Calculated properties

1. Ca2O7RuSb (Imma, no. 74): r²SCAN largest local moment 1.58 μB, μ0M 0.00 T, energy advantage of parallel spin alignment over the best alternative arrangement -30 meV per magnetic atom
2. IrO3Ru (P-1, no. 2): r²SCAN largest local moment 0.76 μB, μ0M 0.00 T, spin polarization ratio at the Fermi energy (absolute value) 1 %
3. Fe2O2(OH)2·H2O (P21, no. 4): r2SCAN+U+rVV10 largest local moment 3.94 μB, μ0M 0.00 T, energy advantage of parallel spin alignment over the best alternative arrangement -167 meV per magnetic atom
4. La8O28Tc3Ti5 (R-3m, no. 166): r2SCAN+U largest local moment 1.72 μB, μ0M 0.00 T, energy advantage of parallel spin alignment over the best alternative arrangement -35 meV per magnetic atom
5. Cu3Ni3PdPt (P4mm, no. 99): LDA (remark: the magnetic order is undecided) largest local moment 0.50 μB, μ0M 0.00 T, spin polarization ratio at the Fermi energy (absolute value) 0.00 %, energy advantage of parallel spin alignment over the best alternative arrangement -1 meV per magnetic atom
6. Cr2SnTe5 (P21/m, no. 11): r2SCAN+rVV10 largest local moment 3.10 μB, μ0M 0.00 T, spin polarization ratio at the Fermi energy (absolute value) 0.00 %, energy advantage of parallel spin alignment over the best alternative arrangement -17 meV per magnetic atom
7. Ba3MoOSe4 (P4/mmm, no. 123): r²SCAN largest local moment 1.04 μB, μ0M 0.00 T, spin polarization ratio at the Fermi energy (absolute value) 0.00 %, energy advantage of parallel spin alignment over the best alternative arrangement -13 meV per magnetic atom
8. Cu2O4Ru (P2/m, no. 10): r²SCAN largest local moment 0.88 μB, μ0M 0.00 T
9. Al2FeTa (P3m1, no. 156): r²SCAN largest local moment 2.89 μB, μ0M 0.00 T, spin polarization ratio at the Fermi energy (absolute value) 0.00 %, energy advantage of parallel spin alignment over the best alternative arrangement -70 meV per magnetic atom
10. GaHf3N5 (C2/m): r²SCAN (remark: the magnetic order is undecided) largest local moment 0.18 μB, μ0M 0.02 T, spin polarization ratio at the Fermi energy (absolute value) 63 %, energy advantage of parallel spin alignment over the best alternative arrangement 0.0 meV per magnetic atom
11. ZrTi2Fe2Rh3Sn3 (P3m1): r²SCAN largest local moment 2.32 μB, μ0M 0.00 T, spin polarization ratio at the Fermi energy (absolute value) 0.00 %, energy advantage of parallel spin alignment over the best alternative arrangement -110 meV per magnetic atom
12. BiLaSiV3 (Amm2, no. 38): r²SCAN (remark: the magnetic order is undecided) largest local moment 1.70 μB, μ0M 0.07 T, spin polarization ratio at the Fermi energy (absolute value) 2 %, energy advantage of parallel spin alignment over the best alternative arrangement -3 meV per magnetic atom
13. CaMn3O12V4 (C2/m, no. 12): r2SCAN+U largest local moment 3.78 μB, μ0M 1.09 T, spin polarization ratio at the Fermi energy (absolute value) 100 %, energy advantage of parallel spin alignment over the best alternative arrangement 17 meV per magnetic atom
14. Co5Mn2Sn (Cmmm, no. 65): r²SCAN largest local moment 3.45 μB, μ0M 1.74 T, spin polarization ratio at the Fermi energy (absolute value) 81 %, energy advantage of parallel spin alignment over the best alternative arrangement 152 meV per magnetic atom
15. Li3Ni2O6Ru (Fddd, no. 70): r2SCAN+U largest local moment 1.65 μB, μ0M 0.00 T, energy advantage of parallel spin alignment over the best alternative arrangement -50 meV per magnetic atom
16. CsFeO2 (Cmce, no. 64): r2SCAN+U largest local moment 3.64 μB, μ0M 0.00 T, energy advantage of parallel spin alignment over the best alternative arrangement -242 meV per magnetic atom; vs lab value: CsFeO2 (Pbca): ordered moment 3.9 μB (for Fe, neutron powder diffraction)
17. Fe2LaSi2Y (P4/nmm, no. 129): r²SCAN largest local moment 2.39 μB, μ0M 0.00 T, spin polarization ratio at the Fermi energy (absolute value) 0.00 %, energy advantage of parallel spin alignment over the best alternative arrangement -71 meV per magnetic atom
18. B3Mn (P-6m2, no. 187): r²SCAN largest local moment 0.73 μB, μ0M 0.00 T, spin polarization ratio at the Fermi energy (absolute value) 0.00 %, energy advantage of parallel spin alignment over the best alternative arrangement -11 meV per magnetic atom
19. BaO9Sr2Tc3 (I4/mmm, no. 139): HSE06 largest local moment 1.59 μB, μ0M 0.00 T, energy advantage of parallel spin alignment over the best alternative arrangement -394 meV per magnetic atom
20. HfO6RuZn (P6322, no. 182): r²SCAN largest local moment 1.13 μB, μ0M 0.23 T, spin polarization ratio at the Fermi energy (absolute value) 100 %, energy advantage of parallel spin alignment over the best alternative arrangement 20 meV per magnetic atom
21. Zr2CuSi (P21/m): r²SCAN (remark: the magnetic order is undecided) largest local moment 0.12 μB, μ0M 0.06 T, spin polarization ratio at the Fermi energy (absolute value) 3 %, energy advantage of parallel spin alignment over the best alternative arrangement 4 meV per magnetic atom
22. AsCo3P (P21/m, no. 11): r2SCAN+rVV10 largest local moment 0.40 μB, μ0M 0.03 T, spin polarization ratio at the Fermi energy (absolute value) 15 %
23. CuLiMn3Se4 (P-42m, no. 111): r²SCAN largest local moment 4.31 μB, μ0M 0.00 T, energy advantage of parallel spin alignment over the best alternative arrangement -117 meV per magnetic atom
24. Fe3Pt (Fm-3m, no. 225): r²SCAN largest local moment 3.15 μB, μ0M 2.11 T, spin polarization ratio at the Fermi energy (absolute value) 54 %, energy advantage of parallel spin alignment over the best alternative arrangement 192.6 meV per magnetic atom; vs lab value: Fe0.75Pt0.25 (Pm-3m): saturation moment per atom 2.15 μB; Fe3Pt (Cu3Au type, Pm-3m): ordered moment 2.7 μB (for Fe, 4.2 K, atomically ordered)